Experiment gives Ir (Fm-3m) a longitudinal speed of sound of 5.444 km/s (298 K, quasi-isotropic), a transverse speed of sound of 3.29 km/s (polycrystal) and a Debye temperature of 420 K (cubic). PBE+D3 gives fcc Ir in Fm-3m, #225 a longitudinal velocity of sound of 5.56 km s⁻¹, a speed of sound (shear) of 3.26 km s⁻¹ and a Debye temperature (ΘD) of 444 K.